MoPd6Au2 (space group C2/m); PBEsol; density of states N(E) averaged over approximately E_F ± 0.2 eV 0.972 states/eV per atom
Ca2WInO6 (space group Fm-3m), at a pressure of 4 GPa; LDA (remark: doubtful: the average over energy may be far from the value at the Fermi level itself, and can even change the other way); density of states N(E) averaged over approximately E_F ± 0.2 eV 0.701 states/eV per atom
CsPbCl3 (space group Pm-3m), in the CsPbBr3 lattice; LDA; calculated direct gap E_g,dir 1.893 eV
FeNi5 (space group Pmmm); PBEsol; unit-cell parameter a 2.457 angstrom; b lattice parameter 3.473 angstrom; c-axis length 7.378 angstrom; ρ_calc 9.211 g/cm^3; mean NN distance 2.453 angstrom; smallest first-neighbour distance of iron 2.457 angstrom
AgAlSTe (space group P1), P1 order with 58% unlike pairs; LDA; calculated VBM–CBM gap 0.88 eV
TiSnPtS6 (space group Cm); r²SCAN+rVV10; formation energy from the elements -0.86 eV/atom
Hf3S2Se2Te2 (space group P3m1); r²SCAN+D3(BJ); unit-cell parameter a 3.766 angstrom; c-axis length 18.96 angstrom; ρ_calc 7.221 g/cm^3; mean NN distance 2.653 angstrom; smallest first-neighbour distance of hafnium 2.530 angstrom; first-shell Hf bond distance (max.) 2.866 angstrom
ordered SnS1.5Se0.5 (space group P-1), biaxially strained by -2.4% in the (001) plane; TM; calculated VBM–CBM gap 0.74 eV
NiOF3 (space group C2/m), -0.8% [010] uniaxial strain; HSEsol (remark: doubtful: the run may have ended in a false, metastable or unconverged electronic or spin state); largest local magnetic moment (spin contribution) 2.137 Bohr magnetons
Pd6AuCu (space group P4/mmm); r2SCAN; unit-cell parameter a 3.905 angstrom; c-axis length 7.781 angstrom; ρ_calc 12.58 g/cm^3; mean NN distance 2.715 angstrom
Li2ThAs2 (space group P-3m1); HSE06; calculated direct gap E_g,dir 1.812 eV; isotropic shear modulus μ (Hill approximation) 38.80 GPa; isotropic Young's modulus in the Voigt–Reuss–Hill (VRH) scheme 94.70 GPa; C11 120.3 GPa; C12 26.77 GPa; C13 30.43 GPa
LaY2Al3O9 (space group Cm); r2SCAN; conduction-band effective mass 1.11 m0
MgFe2Pd9 (space group I4/mmm); r2SCAN; cell volume per atom 14.6 Å3/atom
PbHg2Te3 (space group P-3m1); mBEEF; formation energy from the elements -0.15 eV/atom
AlMoN2 (space group P-3m1); optB86b-vdW; cell volume per atom 9.2 Å3/atom
TiIrCu4 (space group F-43m); PBEsol (remark: without LO-TO splitting); maximum zone-center phonon frequency (no LO-TO splitting) 406 cm⁻¹
ordered RbTa0.5Nb0.5O3 (space group Imm2); HSE06; cell volume per atom 13.5 Å3/atom
LuSbO4 (space group P2_1/c), in the LuBiO4 lattice; HSE06; calculated VBM–CBM gap 3.68 eV
SnPb4Se4Te (space group R3m); rev-vdW-DF2; formation energy from the elements -0.52 eV/atom
CO2 (space group Pa-3), -1.5% uniaxial strain along [110]; HSE06+D3; cell volume per atom 15.2 Å3/atom [experiment: unstrained CO2 (Pa-3): volume = 14.82 Å³/atom (150 K, diffraction)]
PbCN2 (space group P6_3/mmc); MGGAC; calculated VBM–CBM gap 0.73 eV
Nb3CrAl2C2 (space group P3m1); LDA; density of states N(E) averaged over approximately E_F ± 0.2 eV 0.451 states/eV per atom
SrZn5Se6 (space group C2/m); HSE06; ρ_calc 5.669 g/cm^3; mean NN distance 2.551 angstrom; unit-cell parameter a 6.745 angstrom; b lattice parameter 11.91 angstrom; c-axis length 6.801 angstrom; lattice parameter β (conventional cell) 107.8 °
CdHg3MgTe5 (space group R3m), at 1.5 GPa; SevenNet-l3i5+D3(BJ) (machine-learned potential); cell volume per atom 33.5 Å3/atom
Li3AgLu4Te8 (space group P-3m1); r2SCAN; formation energy from the elements -1.36 eV/atom
BaCu2O2 (space group I4_1/amd), +2% [100] uniaxial strain; SevenNet-0 (machine-learned potential); total energy per atom referenced to zero strain 1.465 meV atom⁻¹; axial stress under uniaxial loading (tensile positive) 1.352 GPa
FeI4 (space group I-42m); rVV10; C13 14.37 GPa; C33 21.20 GPa; C44 5.14 GPa; largest local magnetic moment (spin contribution) 3.230 Bohr magnetons; Poisson's ratio (Hill) 0.376
C8H2Cl4O4 (space group C2/m), at a pressure of 4.5 GPa; PET-MAD-S 1.6+D3(BJ) (machine-learned potential); cell volume per atom 11.9 Å3/atom
MnCdAl2 (space group I4/mmm); MACE-MPA-0 (machine-learned potential) (remark: not the ground state); isotropic shear modulus μ (Hill approximation) 25.42 GPa; isotropic Young's modulus in the Voigt–Reuss–Hill (VRH) scheme 68.91 GPa; C11 114.8 GPa; C12 87.02 GPa; C13 47.60 GPa; C33 125.4 GPa
Al2SbBi (space group P-4m2), in the Ga2SbBi lattice; r2SCAN; mean NN distance 2.692 angstrom; average of the 4 shortest interatomic distances from the Al site 2.703 angstrom
SnReS4 (space group C2/m); HSE06; calculated VBM–CBM gap 0.00 eV
K2NiCl5 (space group I4mm), in the Rb2NiCl5 lattice; r²SCAN+SOC; magnetic moment per atom 0.12 Bohr magnetons per atom